Computed values

Mg2CdFeO4 in P4/mmm by DFT (PBEsol) -> mean atomic volume 12 Å³ per atom
Pb5S2Se2Te in I4mm, I4mm order with 20% unlike pairs by DFT (PBEsol) -> total energy minus that of the I4mm configuration in which 60% of pairs are unlike -0.475 meV/atom
half-Heusler YPtSb by SevenNet-l3i5 (machine-learned potential) -> mean atomic volume 24 Å³ per atom [experiment: volume 23.05 Å³/atom (diffraction)]
NiAs2S6 in P-31m by RPBE -> formation energy per atom 0.2 eV per atom